* Ti4InGeN2 (P-6m2): HSE (remark: doubtful: it includes the strain energy of another functional's geometry) formation energy -1.21 eV per atom
* AlGaBeSe4 (I-4), +1.6% biaxial strain in the (001) plane, other dimensions held: B3LYP+SOC theoretical direct band gap 2.597 eV, strain energy 3.931 meV atom⁻¹, mean in-plane stress σ_∥ (positive = tensile) 1.603 GPa
* YRhCuSi2 (I-4m2): GGA-PBEsol bulk modulus 146 GPa
* InScY2N4 (P4/mmm): HSE (remark: doubtful) harmonic average of the effective mass of holes over crystal directions 0.517 mₑ
* InSnRbBr6 (P312): vdW-DF-cx formation energy -1.36 eV per atom
* BaLa2HfO6 (R3): GGA-PBEsol θ_D from the mean sound velocity 307.9 K
* Cu2YLaSi2 (P-3m1): HSE formation energy -0.73 eV per atom
* scheelite-type barium tungsten oxide (I41/a): r²SCAN (remark: without LO-TO splitting) top zone-centre optical mode 938 1/cm [measured: highest zone-centre phonon 924 cm⁻¹ (scheelite, tetragonal, powder, Raman)]
* Zn4CdMgSe2Te4 (C222), +1.2% shear strain between [100] and [010]: GGA-PBEsol minimum optical phonon frequency ω_min at the Γ point (imaginary modes negative) 40.13 1/cm
* LaNa2CsI6 (R3): PET-OMat-S (machine-learned potential) C44 3.49 GPa, ν_VRH 0.332, longitudinal wave velocity of the polycrystalline aggregate 1.939 km s⁻¹, speed of sound (shear waves, polycrystal) 0.972 km s⁻¹, θ_D from the mean sound velocity 89.61 K
* PbSn4 (I4/m): WC volume 28.1 A^3/atom
* n = 3 Ruddlesden–Popper Ti3Sr4O10, -1% biaxial strain in the (001) plane: GGA-PBEsol strain energy 2.673 meV atom⁻¹, mean in-plane stress σ_∥ (positive = tensile) -3.516 GPa
* wurtzite-stannite CZSiS, -0.75% biaxial strain in the (001) plane: r²SCAN strain energy 1.099 meV atom⁻¹, mean in-plane stress σ_∥ (positive = tensile) -1.322 GPa
* Sn2ZnMgAs4 (I-4): PBEsol+D3(BJ) (remark: doubtful: the gap is so narrow that the bands may be inverted) electron effective mass m* 0.02 mₑ
* Ca2BaSi6 (R-3): PET-OMAD-S (machine-learned potential) speed of sound (shear waves, polycrystal) 3.244 km s⁻¹, θ_D from the mean sound velocity 382.0 K
* TaZrN (P4/nmm): optB86b-vdW electronic density of states near the Fermi level (within about 0.4 eV) 0.448 states/eV per atom
* Fe7Co (Fm-3m): r²SCAN (remark: doubtful) C11 39.38 GPa, C12 252.7 GPa, C44 -14.77 GPa
* CsTlSnF6 (P312): vdW-DF3-opt2 formation energy -2.58 eV per atom
* AgAl5 (P-3m1): r²SCAN+SOC volume 16.1 A^3/atom
* Cu8Ru (I4/mmm), at 3 GPa: PET-MAD-S 1.6 (machine-learned potential) volume 11.5 A^3/atom
* Sn3GaCo4 (Pmmm): GGA-PBEsol volume 14.1 A^3/atom
* AlGaSrS4 (P4/nbm): r²SCAN unit-cell edge length a 7.485 angstrom, c-axis lattice parameter 5.947 angstrom, crystal density 3.115 g/cm^3, average nearest-neighbor distance ⟨d_NN⟩ 2.390 angstrom
* GaInSc4N2 (P-6m2): MS-PBEl formation energy -1.18 eV per atom
* ZnAgLiSiSe4 (I-4): optB88-vdW harmonic average of the effective mass of holes over crystal directions 0.869 mₑ